| Crystal | Symmetry | Theory | Result | experimental value |
|---|---|---|---|---|
| skutterudite cobalt triarsenide | - | PBE+D3 | bulk modulus B 125 GPa | bulk modulus = 101 GPa (skutterudite) |
| β-sodium disulfide | - | r2SCAN+D4 | calculated E<sub>g</sub> 1.61 eV | - |
| hexagonal PtPb | - | optB86b-vdW | E<sub>f</sub> -0.19 eV/atom | formation enthalpy = -0.36 eV per atom (give or take 0.034, by direct synthesis calorimetry) |
| Ba<sub>2</sub>SmInSe<sub>5</sub> | Cmc2<sub>1</sub> | vdW-DF3-opt2 | E<sub>f</sub> -1.68 eV/atom | - |